Computed values

crystal  space group  case  theory  remark  result  lab value
TiNiSi  F-43m  -  PBEsol  -  lowest optical phonon at the zone centre (negative if imaginary) 305.5 cm⁻¹; birefringence (extraordinary less ordinary index) 0.000  -
wurtzite ZnO  P63mc  -1.5% biaxial strain parallel to (0001)  PBEsol on HSE06 bands+SOC  -  electron mobility at 300 K (mean over directions) 312.6 cm²/(V s); electron mobility at 300 K (in the strained plane, on average) 326.4 cm²/(V s); electron mobility at 300 K (normal to the strained plane) 285.0 cm²/(V s)  unstrained ZnO (zincite, P63mc): electron mobility 200 cm²/(V s) (lattice mobility)
cristobalite-like BPO4  -  +1.5% biaxial strain parallel to (001)  r2SCAN  -  volume 10.8 Å³ per atom  unstrained BPO4 (I-4): volume 10.38 Å³/atom (diffraction)
RuO2  P42/mnm  +1% strain applied along the [110] axis  PBEsol  -  mean transverse strain -0.164 %  -
γ-TiAl  P4/mmm  -1% uniaxial strain along [110]  PBEsol  -  volume 15.7 Å³ per atom  -
zinc-blende InP  F-43m  at 8 GPa  PBE  -  hole mass (harmonic mean over directions) 0.167 m_e  InP (F-43m) at ambient pressure: hole mass 0.64 m_e
wurtzite BP  P63mc  -3.6% biaxial strain parallel to (11-20)  PBEsol on HSE06 bands+SOC  doubtful  electron mobility at 300 K (mean over directions) 873.4 cm²/(V s); electron mobility at 300 K (in the strained plane, on average) 329.6 cm²/(V s); electron mobility at 300 K (normal to the strained plane) 1961 cm²/(V s); hole mobility at 300 K (normal to the strained plane) 3434 cm²/(V s)  unstrained BP (F-43m): electron mobility 40 cm²/(V s) (300 K), hole mobility 500 cm²/(V s) (300 K, drift mobility, purest material)
Ga2AlN3  P3m1  biaxially strained by +3% in the (0001) plane, cell otherwise fixed  PBEsol  -  hole mass (harmonic mean over directions) 0.448 m_e; energy relative to the unstrained cell 27.72 meV/atom; mean in-plane stress, positive in tension 12.99 GPa  -
D022 VPt3  I4/mmm  -  WC  -  density of states within about 0.2 eV of the Fermi level 0.931 states/eV per atom; mean Fermi velocity 3.009 10⁵ m/s; spin polarisation near the Fermi level 25.87 %; largest spin moment on one atom 0.460 μB  VPt3 (phase not stated): ordered moment 1 μB (for V, 1.7 K, atomically ordered)
CdBi2O6  P-31m  -  PBEsol  -  elastic constant C33 101.6 GPa; elastic constant C44 31.09 GPa; Poisson's ratio (Hill average) 0.342; longitudinal speed of sound in a polycrystal 4.292 km/s; transverse speed of sound in a polycrystal 2.104 km/s; elastic Debye temperature 290.9 K  -
zinc-blende GaSb  -  uniaxial [001] strain of -3%, laterally clamped  PET-MAD-S 1.6 (machine-learned potential)  -  energy relative to the unstrained cell 5.952 meV/atom; uniaxial stress, positive in tension -2.288 GPa  -
alpha-CaF2  -  -1% biaxial strain parallel to (001)  HSE06  -  theoretical smallest direct gap 9.812 eV  unstrained CaF2 (fluorite, Fm-3m): smallest direct gap 11.7 eV (single crystal, Γ15-Γ1 interband transition, above exciton peak, reflection spectra)